Computed values

When In3Ga2ScN6 in P3m1 is calculated with PET-OMAD-S (machine-learned potential), the elastic constant C44 is 46.34 GPa. We ran PET-MAD-S 1.6 (machine-learned potential) on InSc2N3 in I4/mmm and found that its elastic constant C44 is 141.1 GPa, its Poisson's ratio (Hill average) is 0.218, its longitudinal speed of sound in a polycrystal is 7.917 km/s, its transverse speed of sound in a polycrystal is 4.755 km/s and its elastic Debye temperature is 688.6 K. We ran PET-MAD-S 1.6 (machine-learned potential) on tetragonal MoCSi in I4mm, no. 107 (remark: doubtful: the cell is unstable against strain in DFT) and found that its elastic constant C44 is 58.00 GPa, its Poisson's ratio (Hill average) is 0.287, its longitudinal speed of sound in a polycrystal is 7.683 km/s, its transverse speed of sound in a polycrystal is 4.202 km/s and its elastic Debye temperature is 603.1 K. We ran MACE-MPA-0 (machine-learned potential) on L10 CoPt and found that its elastic constant C44 is 136.8 GPa, its Poisson's ratio (Hill average) is 0.296, its longitudinal speed of sound in a polycrystal is 4.979 km/s, its transverse speed of sound in a polycrystal is 2.679 km/s and its elastic Debye temperature is 373.7 K. When hexagonal HfMoCN in P6̄, no. 174 is calculated with MACE-MPA-0 (machine-learned potential), the elastic constant C44 is 69.24 GPa, the Poisson's ratio (Hill average) is 0.386, the longitudinal speed of sound in a polycrystal is 5.523 km/s, the transverse speed of sound in a polycrystal is 2.384 km/s and the elastic Debye temperature is 351.3 K. When PbCaO2 in P-6m2 is calculated with MACE-MPA-0 (machine-learned potential), the elastic constant C44 is 19.47 GPa. We ran GGA-PBEsol on hexagonal Ge₃Sn in P6̄m2, no. 187 and found that its elastic constant C44 is 31.17 GPa. We ran MACE-MPA-0+D3(BJ) (machine-learned potential) on tetragonal LiZnPS₄ in I4̄, no. 82 (under 0.5 GPa) and found that its elastic constant C44 is 24.34 GPa, its Poisson's ratio (Hill average) is 0.338, its longitudinal speed of sound in a polycrystal is 4.809 km/s, its transverse speed of sound in a polycrystal is 2.381 km/s and its elastic Debye temperature is 293.0 K. When PdAs2O6 in P-31m (on the lattice of NiAs2O6) is calculated with PET-OMat-S (machine-learned potential), the elastic constant C44 is 65.74 GPa, the Poisson's ratio (Hill average) is 0.331, the longitudinal speed of sound in a polycrystal is 7.000 km/s, the transverse speed of sound in a polycrystal is 3.522 km/s and the elastic Debye temperature is 541.8 K. We ran MACE-MPA-0 (machine-learned potential) on Zn5SeTe4 in R3m and found that its elastic constant C44 is 18.23 GPa. As measured, W (Im-3m) has a C44 of 160.72 GPa (bcc, single crystal, 300 K), a plasma energy of 6.2 eV (295 K, Drude fit), a Poisson's ratio of 0.27 (polycrystal, 298 K, typical value, isotropic), a longitudinal speed of sound of 5.2 km/s (298 K) and a transverse speed of sound of 2890 m/s, or 2.89 km/s (298 K, annealed). As measured, W (Im-3m) has a product of resistivity and mean free path of 10.1 10⁻¹⁶ Ω m² (film, by Fuchs' model, Fuchs-Sondheimer fit of resistivity against thickness). We ran GGA-PBEsol on bcc W and found that its elastic constant C44 is 152.1 GPa, its Drude plasma energy (mean over directions) is 7.750 eV, its resistivity times mean free path, ρλ (mean over directions) is 7.964 10⁻¹⁶ Ω m², its Poisson's ratio (Hill average) is 0.293, its longitudinal speed of sound in a polycrystal is 5.255 km/s and its transverse speed of sound in a polycrystal is 2.844 km/s. We ran PET-OMat-S (machine-learned potential) on trigonal YAlN₂ in P3̄m1, no. 164 and found that its elastic constant C44 is 113.1 GPa, its Poisson's ratio (Hill average) is 0.270, its longitudinal speed of sound in a polycrystal is 7.697 km/s, its transverse speed of sound in a polycrystal is 4.321 km/s and its elastic Debye temperature is 633.1 K. We ran SevenNet-l3i5 (machine-learned potential) on trigonal BaSr₂O₃ in P3̄m1, no. 164 and found that its elastic constant C44 is 47.89 GPa, its Poisson's ratio (Hill average) is 0.252, its longitudinal speed of sound in a polycrystal is 5.168 km/s, its transverse speed of sound in a polycrystal is 2.977 km/s and its elastic Debye temperature is 368.5 K. When wurtzite InP in P63mc is calculated with PET-MAD-S 1.6 (machine-learned potential), the elastic constant C44 is 24.47 GPa. Experiment gives unstrained AgMg (Pm-3m) a C44 of 47.55 GPa (single crystal, 300 K, ultrasonic pulse-echo). We ran GGA-PBE on B2 AgMg (cell parameters taken from AgCd) and found that its elastic constant C44 is 42.41 GPa. When hexagonal In in P6/mmm, no. 191 is calculated with r²SCAN, the elastic constant C44 is -9.45 GPa. We ran PET-MAD-S 1.6 (machine-learned potential) on Sn2Pb5Si in P3m1 and found that its elastic constant C44 is 11.67 GPa, its Poisson's ratio (Hill average) is 0.331, its longitudinal speed of sound in a polycrystal is 2.744 km/s, its transverse speed of sound in a polycrystal is 1.378 km/s and its elastic Debye temperature is 137.9 K. We ran PET-MAD-S 1.6 (machine-learned potential) on tetragonal Li₂InAlS₄ in I4̄, no. 82 and found that its elastic constant C44 is 31.87 GPa, its Poisson's ratio (Hill average) is 0.292, its longitudinal speed of sound in a polycrystal is 5.100 km/s, its transverse speed of sound in a polycrystal is 2.765 km/s and its elastic Debye temperature is 331.3 K. We ran GFN1-xTB (tight binding) on Al3P2As in P3m1 and found that its elastic constant C44 is 29.80 GPa, its Poisson's ratio (Hill average) is 0.286, its Vickers hardness (empirical estimate) is 5.214 GPa, its longitudinal speed of sound in a polycrystal is 6.406 km/s, its transverse speed of sound in a polycrystal is 3.506 km/s and its elastic Debye temperature is 418.8 K. We ran PET-OMat-S (machine-learned potential) on trigonal CuCd₂ZnO₄ in P3m1, no. 156 and found that its elastic constant C44 is 14.71 GPa, its Poisson's ratio (Hill average) is 0.408, its longitudinal speed of sound in a polycrystal is 4.591 km/s, its transverse speed of sound in a polycrystal is 1.809 km/s and its elastic Debye temperature is 250.7 K. We ran GGA-PBE on In2GaAl3Sb6 in P3m1 and found that its elastic constant C44 is 19.85 GPa, its Poisson's ratio (Hill average) is 0.265, its Vickers hardness (empirical estimate) is 3.626 GPa, its longitudinal speed of sound in a polycrystal is 3.962 km/s, its transverse speed of sound in a polycrystal is 2.242 km/s and its elastic Debye temperature is 233.4 K. We ran MACE-MPA-0 (machine-learned potential) on tetragonal Fe₂CoPd in P4mm, no. 99 and found that its elastic constant C44 is 105.6 GPa, its Poisson's ratio (Hill average) is 0.327, its longitudinal speed of sound in a polycrystal is 5.362 km/s, its transverse speed of sound in a polycrystal is 2.719 km/s and its elastic Debye temperature is 387.0 K. We ran PET-OMAD-S (machine-learned potential) on rhombohedral SnTiN₂ in R3̄m, no. 166 and found that its elastic constant C44 is 41.01 GPa. We ran MACE-MPA-0 (machine-learned potential) on Mg6Sb3As in R-3m and found that its elastic constant C44 is 15.12 GPa, its Poisson's ratio (Hill average) is 0.312, its longitudinal speed of sound in a polycrystal is 4.318 km/s, its transverse speed of sound in a polycrystal is 2.257 km/s and its elastic Debye temperature is 246.5 K.